rVV10 predicts that NbSn2S2Se4 [P3m1] has a crystal density of 5.330 g/cm³, a mean nearest-neighbour distance of 2.667 Å, a cell length a of 3.749 Å, a lattice constant c of 18.18 Å and a ⟨dNN⟩ (Nb site, 6-fold coordination) of 2.630 Å.
r2SCAN predicts that monoclinic In2STeSe [Cc] has a crystal density of 4.934 g/cm³, a mean nearest-neighbour distance of 2.539 Å, a cell length a of 7.324 Å, a lattice parameter b of 12.45 Å, a lattice constant c of 7.323 Å and a lattice parameter β (conventional cell) of 109.2 deg.
r2SCAN gives orthorhombic ordered Ga0.25Al0.75As0.75P0.25 [Pmm2] a crystal density of 3.793 g/cm³, a mean nearest-neighbour distance of 2.429 Å, a cell length a of 3.981 Å, a lattice parameter b of 3.981 Å, a lattice constant c of 11.23 Å and a ⟨dNN⟩ (P site, 4-fold coordination) of 2.397 Å.
r2SCAN gives rhombohedral Ba2LaTaS6 [R-3] a crystal density of 4.804 g/cm³, a mean nearest-neighbour distance of 2.627 Å, a cell length a of 7.396 Å, a lattice constant c of 17.23 Å and an average first-shell bond length around the S site of 2.445 Å.
r2SCAN gives monoclinic ordered Sr1.5Ca0.5MgSe3 [C2] a crystal density of 4.278 g/cm³, a mean nearest-neighbour distance of 2.873 Å, a cell length a of 7.375 Å, a lattice parameter b of 12.62 Å, a lattice constant c of 7.368 Å and a lattice parameter β (conventional cell) of 110.8 deg.
r2SCAN predicts that orthorhombic TiMo2 [Cmmm] has a crystal density of 8.487 g/cm³, a mean nearest-neighbour distance of 2.705 Å, a cell length a of 4.462 Å, a lattice parameter b of 13.43 Å, a lattice constant c of 3.132 Å and a ⟨dNN⟩ (Ti site, 8-fold coordination) of 2.741 Å.
PBEsol gives tetragonal LuGeTe [P4/nmm] a crystal density of 9.049 g/cm³, a mean nearest-neighbour distance of 2.904 Å, a cell length a of 3.923 Å, a lattice constant c of 8.947 Å and a ⟨dNN⟩ (Lu site, 9-fold coordination) of 3.029 Å.
r2SCAN predicts that orthorhombic WGe5C6 [C222] has a crystal density of 6.922 g/cm³, a mean nearest-neighbour distance of 1.999 Å, a cell length a of 4.604 Å, a lattice parameter b of 13.98 Å, a lattice constant c of 4.615 Å and a ⟨dNN⟩ (Ge site, 4-fold coordination) of 2.001 Å.
r2SCAN predicts that tetragonal Ba2Al2O5 [I-42m] has a crystal density of 5.231 g/cm³, a mean nearest-neighbour distance of 1.952 Å, a cell length a of 5.621 Å, a lattice constant c of 8.212 Å and an Al–neighbour distance averaged over the 5 closest atoms of 1.985 Å.
r2SCAN gives cubic YNbAl4 [F-43m] a crystal density of 4.495 g/cm³, a mean nearest-neighbour distance of 2.809 Å, a cell length a of 7.537 Å and a ⟨dNN⟩ (Y site, 16-fold coordination) of 3.161 Å.
r2SCAN predicts that rhombohedral Ba2LiO2Br [R-3m] has a crystal density of 4.223 g/cm³, a mean nearest-neighbour distance of 2.318 Å, a cell length a of 4.181 Å, a lattice constant c of 30.66 Å and a ⟨dNN⟩ (Ba site, 3-fold coordination) of 2.569 Å.
r2SCAN gives orthorhombic Ni2CoIn3 [Cmmm] a crystal density of 8.498 g/cm³, a mean nearest-neighbour distance of 2.583 Å, a cell length a of 5.145 Å, a lattice parameter b of 9.228 Å, a lattice constant c of 4.287 Å and a ⟨dNN⟩ (Co site, 10-fold coordination) of 2.613 Å.
r2SCAN predicts that tetragonal CaHgF4 [P4/mmm] (m/n superlattice, m = 1, n = 1) has a crystal density of 6.276 g/cm³, a mean nearest-neighbour distance of 2.373 Å, a cell length a of 3.894 Å, a lattice constant c of 5.525 Å, a Ca–neighbour distance averaged over the 8 closest atoms of 2.366 Å and a Hg–neighbour distance averaged over the 8 closest atoms of 2.409 Å.
r2SCAN predicts that monoclinic Cs2NaTaTe3Se [Cm] has a crystal density of 4.705 g/cm³, a mean nearest-neighbour distance of 2.856 Å, a cell length a of 7.772 Å, a lattice parameter b of 13.04 Å, a lattice constant c of 7.534 Å and a lattice parameter β (conventional cell) of 120.6 deg.
HSE06 gives Sn3Te2I2 [C2/m] a crystal density of 5.259 g/cm³, a mean nearest-neighbour distance of 3.042 Å, a cell length a of 14.92 Å, a lattice parameter b of 4.532 Å, a lattice constant c of 8.208 Å and a lattice parameter β (conventional cell) of 100.2 deg.
r2SCAN predicts that tetragonal Mo2Si [I4/mcm] has a crystal density of 8.440 g/cm³, a mean nearest-neighbour distance of 2.521 Å, a cell length a of 5.933 Å, a lattice constant c of 4.918 Å and a ⟨dNN⟩ (Mo site, 15-fold coordination) of 2.912 Å.
r2SCAN gives hexagonal Ni3Ag2Bi [P-6m2] a crystal density of 9.901 g/cm³, a mean nearest-neighbour distance of 2.572 Å, a cell length a of 5.149 Å, a lattice constant c of 4.389 Å and a ⟨dNN⟩ (Ag site, 6-fold coordination) of 2.604 Å.
r2SCAN gives rhombohedral ordered Ba0.5Ca0.5SO4 [R-3] a crystal density of 3.675 g/cm³, a mean nearest-neighbour distance of 1.676 Å, a cell length a of 5.053 Å, a lattice constant c of 22.65 Å and a ⟨dNN⟩ (Ca site, 6-fold coordination) of 2.361 Å.
r2SCAN gives monoclinic SiGeN2O [P21] a crystal density of 3.755 g/cm³, a mean nearest-neighbour distance of 1.691 Å, a cell length a of 5.355 Å, a lattice parameter b of 4.980 Å, a lattice constant c of 5.372 Å and a lattice parameter β (conventional cell) of 116.7 deg.
r2SCAN predicts that hexagonal Ag3In2Ge [P6/mmm] has a crystal density of 7.822 g/cm³, a mean nearest-neighbour distance of 2.848 Å, a cell length a of 5.629 Å, a lattice constant c of 4.842 Å and a ⟨dNN⟩ (Ag site, 10-fold coordination) of 2.855 Å.
r2SCAN predicts that hexagonal Y3AuAl3Ge2 [P-62m] has a crystal density of 6.279 g/cm³, a mean nearest-neighbour distance of 2.783 Å, a cell length a of 7.036 Å, a lattice constant c of 4.255 Å and a ⟨dNN⟩ (Au site, 9-fold coordination) of 2.770 Å.
PBEsol gives cubic AlLaAgIn [F-43m] a crystal density of 7.072 g/cm³, a mean nearest-neighbour distance of 3.094 Å, a cell length a of 7.146 Å and a ⟨dNN⟩ (Al site, 8-fold coordination) of 3.094 Å.
r²SCAN+rVV10 gives hexagonal SnReS2Se2 [P-6m2] a crystal density of 6.747 g/cm³, a mean nearest-neighbour distance of 2.557 Å, a cell length a of 3.493 Å, a lattice constant c of 12.28 Å and a ⟨dNN⟩ (Re site, 6-fold coordination) of 2.526 Å.
r2SCAN predicts that tetragonal ordered In0.4Ga0.4Al0.2Sb [I-4m2] has a crystal density of 5.313 g/cm³, a mean nearest-neighbour distance of 2.707 Å, a cell length a of 4.460 Å, a lattice constant c of 31.58 Å and a ⟨dNN⟩ (Sb site, 4-fold coordination) of 2.734 Å.
r2SCAN gives cubic PdZn3N [Pm-3m] a crystal density of 7.941 g/cm³, a mean nearest-neighbour distance of 2.190 Å, a cell length a of 4.045 Å and a ⟨dNN⟩ (Zn site, 2-fold coordination) of 2.023 Å.
r2SCAN predicts that trigonal ordered Cd0.25Hg0.25Zn0.5Te [P3m1] has a crystal density of 6.207 g/cm³, a mean nearest-neighbour distance of 2.718 Å, a cell length a of 4.462 Å, a lattice constant c of 14.80 Å and a ⟨dNN⟩ (Te site, 4-fold coordination) of 2.750 Å.
r2SCAN gives tetragonal Na5PS [P4/mmm] a crystal density of 1.949 g/cm³, a mean nearest-neighbour distance of 2.873 Å, a cell length a of 4.676 Å, a lattice constant c of 6.935 Å and an average first-shell bond length around the Na site of 3.110 Å.
HSE06 gives LiZnSbO4 [I-4] a crystal density of 4.323 g/cm³, a mean nearest-neighbour distance of 1.907 Å, a cell length a of 4.705 Å, a lattice constant c of 8.956 Å and a ⟨dNN⟩ (Sb site, 4-fold coordination) of 1.874 Å.
PBEsol gives antiperovskite Co3MgC [Pm-3m] a crystal density of 6.832 g/cm³, a mean nearest-neighbour distance of 2.018 Å, a cell length a of 3.728 Å and a ⟨dNN⟩ (Mg site, 12-fold coordination) of 2.636 Å. As measured, it has a = 3.802 Å (powder X-ray diffraction).
r2SCAN gives tetragonal BaMg4Ga2Al [P4/mmm] a crystal density of 3.321 g/cm³, a mean nearest-neighbour distance of 2.857 Å, a cell length a of 4.705 Å, a lattice constant c of 9.056 Å and a ⟨dNN⟩ (Al site, 8-fold coordination) of 2.857 Å.
r²SCAN+D3(BJ) gives ReSeTe [Pm] a crystal density of 9.396 g/cm³, a mean nearest-neighbour distance of 2.559 Å, a cell length a of 6.085 Å, a lattice parameter b of 3.236 Å, a lattice constant c of 7.296 Å and a lattice parameter β (conventional cell) of 104.9 deg.
r2SCAN predicts that rhombohedral CuAlSi2O6 [R32] has a crystal density of 4.886 g/cm³, a mean nearest-neighbour distance of 1.791 Å, a cell length a of 4.807 Å, a lattice constant c of 12.37 Å and a ⟨dNN⟩ (Al site, 3-fold coordination) of 1.796 Å.